Simulation summary

the Ge3NiPt2Ti3(100) surface (Imm2) (d_slab = 8.2 Å) was studied in GGA-PBEsol, where its theoretical bandgap equals 0.0 eV.

Within BLYP, the Sn_In defect in In2Rh3Y3 (P63/mcm) (1 of 8 replaced) is found to have a DOS near EF (about ±0.4 eV) of 0.660 states/eV per atom.

Mg2S3SeZn2 (P4/mmm) was studied in rMS-RPBEl, where its DOS near EF (about ±0.4 eV) equals 0.132 states/eV per atom.

Within revPBE0, HfS4Se4Sn3 (P3m1) is found to have a theoretical largest energy gap near the Fermi level of 2.153 eV and a theoretical energy gap between occupied and unoccupied states of 2.153 eV.

MgLa2Zn (P4/mmm) was studied in HSE (remark: doubtful: it includes the strain energy of another functional's geometry), where its formation energy equals -0.3 eV per atom.

A two-dimensional structure of MnTe2 (P-3m1) (2-layer-thick film) was studied in DFT-LDA, where its cleaving energy equals 0.3 J/m^2.

Within GGA-PBEsol, the Au7Ca3Pd2(100) surface (C2/m) (d_slab = 13.5 Å) is found to have a DOS near EF (about ±0.2 eV) of 0.395 states/eV per atom.

the CdMg2O4Zn(11-20) surface (P3m1) (d_slab = 5.0 Å) was studied in GGA-PBEsol, where its surface energy γ equals 1.1 J/m^2.

the NTiV2(100) surface (P4/nmm) (d_slab = 4.5 Å) was studied in r²SCAN, where its WF equals 3.5 eV.

Within HSE, the Cd_In defect (next to 3 Cu, 3 In and 8 Ni) in Cu3In4Ni5 (P3m1) (1 of 12 replaced) is found to have a DOS near EF (about ±0.4 eV) of 0.359 states/eV per atom.

A two-dimensional structure of Mo2SeTe3 (P2/m) (layer number N = 1) was studied in WC (remark: doubtful), where its conduction band minimum below the vacuum level equals 3.8 eV.

Within r²SCAN, bcc Ag is found to have a V/N of 17 A^3/atom. When Ag (Fm-3m) is measured, the volume is 17.06 Å³/atom (diffraction).

Within HSE, the Ga2SrZn(001) surface (Cmcm) (d_slab = 10.1 Å) is found to have a WF of 4.0 eV.

Within HSE, the Ga_In^{0} defect (site 5 of 5) in As7Ga2In5 (P1) (pure-element reservoirs, 28-atom supercell) (remark: doubtful: it includes the strain energy of another functional's geometry) is found to have a defect formation energy of -0.2 eV.

C4Cu4N4SSe3 (Cm) was studied in HSE, where its formation energy equals 0.2 eV per atom.

A (100)-oriented slab of Ni3Ru4 (≈8-Å-thick layer, film plane {221} in the underlying cubic frame) was studied in HSE, where its theoretical bandgap equals 0.0 eV.